Calculated properties

| formula | symmetry | system | method | remark | result | measured |
|---|---|---|---|---|---|---|
| Mg<sub>2</sub>CdZn<sub>3</sub>S<sub>6</sub> | P3m1, trigonal | - | mBJ | - | hole conductivity effective mass (directional harmonic mean) 0.826 m0 | - |
| MgZn<sub>2</sub>O<sub>3</sub> | P3m1, trigonal | - | DFT-PBE | - | calculated band gap 1.22 eV | MgZn2O3 (alloy, P63mc): band gap 3.99 eV (film, optical transmission) |
| Ga<sub>3</sub>Te | Fm-3m, cubic | - | DFT-r2SCAN | - | near-Fermi-level density of states (DOS, window half-width ≈ 0.2 eV) 0.524 states/eV per atom | - |
| Zn<sub>2</sub>SSe | P3m1, trigonal | - | DFT-PBE | - | wavenumber of the lowest-lying optical phonon at the Brillouin zone centre (negative if imaginary) 59.34 1/cm | - |
| GaAl<sub>2</sub>N<sub>3</sub> | Immm, orthorhombic | +1.6% strain applied along the [100] axis | DFT (LDA) | doubtful | average electron effective mass 0.37 m0 | - |
| PtNiGe<sub>2</sub> | Pmc2<sub>1</sub>, orthorhombic | +0.5% strain applied along the [100] axis | DFT-PBE | - | length of lattice vector a 3.616 Å; cell length b 6.051 Å; lattice parameter c 5.601 Å; crystal density 10.81 g/cc; mean nearest-neighbor separation 2.426 Å; minimum first-shell coordination distance d<sub>min</sub> of Pt 2.470 Å | - |
| CdHgS2 | P3m1 | -1.2% biaxial strain in the (10-10) plane | HSE06@PBE | - | calculated minimum direct energy gap 1.151 eV | - |
| GeSiCSn | R3m, rhombohedral | under +3% shear between [1-100] and [11-20] | DFT-PBEsol | - | mean nearest-neighbor separation 2.088 Å; minimum first-shell coordination distance d<sub>min</sub> of Si 1.889 Å; d<sub>max</sub> from Si to its first coordination shell 1.889 Å | - |
| CTiO<sub>4</sub> | F-43m, cubic | - | WC | - | average electron effective mass 2.54 m0 | - |
| SnBi2P2I2 | R3m | at 3 GPa | rev-vdW-DF2 | - | near-Fermi-level density of states (DOS, window half-width ≈ 0.2 eV) 0.519 states/eV per atom | - |
| Al2PAs | R3m | - | PBE+D3(BJ) | without LO-TO splitting | highest-frequency Γ mode without LO–TO splitting 429 1/cm | - |
| ScAu2 | P6/mmm | at 3 GPa | DFT-PBEsol | without LO-TO splitting | highest-frequency Γ mode without LO–TO splitting 172 1/cm | - |
| sodium germanate | Cmc2<sub>1</sub>, orthorhombic | pressure: 20 GPa | mBJ | - | calculated band gap 5.23 eV | - |
| Ce<sub>3</sub>Tl | Pm-3m, cubic | +1% equibiaxial strain in (001) | DFT-PBEsol | - | magnetic moment per atom 0.59 Bohr magnetons per atom | - |
| SnGePb<sub>6</sub> | P-42m, tetragonal | -0.75% equibiaxial strain in (001) | DFT-PBE | - | volume 40.1 Å3/atom | - |
| AuAg<sub>2</sub>Cl<sub>3</sub> | Cmcm, orthorhombic | - | vdW-DF-C09 | - | formation enthalpy -0.48 eV/atom | - |